Crystal	Space group	System	Theory	Remark	Result	lab value
La₂Au	Pnma, No. 62	(001) surface, 14.1 Å thick layer	SG4	doubtful: it includes the strain energy of another functional's geometry	specific surface energy 0.9 J m-2	-
TlCNS	Pbcm, No. 57	-	r2SCAN	-	enthalpy of formation -0.1 eV atom⁻¹	formation enthalpy 6.8 kcal/mol, or 0.0737 eV/atom (single crystal, 298 K)
InGa3P3As	Amm2	-	r2SCAN	-	a-axis lattice constant 3.969 angstrom; unit-cell edge length b 7.951 angstrom; lattice parameter c 11.26 angstrom	-
MgY₂S₃	P3̄m1, No. 164	-	PET-OMAD-S (machine-learned potential)	-	K0 88 GPa	-
Sr2CN2F2	P-3m1	O substituting for F, 1 in 8	PBEsol	-	net magnetic moment of the simulation cell (spin only) 1 μB; maximum local spin moment 0.241 μB	-
Cu₂CdSiS₄	Pmn2₁, No. 31	Ta on the Cd site, site fraction 1/4	GW (G0W0@r²SCAN)	-	theoretical largest spacing between adjacent energy levels near the Fermi level 0.710 eV; theoretical energy gap between occupied and unoccupied states 0.516 eV	undoped Cu2CdSiS4 (Pmn21): optical gap 2.52 eV (at an unstated temperature, by diffuse reflectance spectroscopy)
Ca₃Pd₄Al₄	I4̄2m, No. 121	neutral missing Ca atom (site 2 of 2), 33-atom supercell	optB88-vdW	-	mean density of states in a window of roughly ±0.4 eV centred on EF 0.481 states/eV per atom	-
Nb₄W₃	P1, No. 1	neutral antisite W on the Nb sublattice (site 2 of 4), 35-atom supercell	r2SCAN	-	average outward displacement of the defect's nearest neighbors -0.015 angstrom; maximum host-atom displacement 0.025 angstrom	-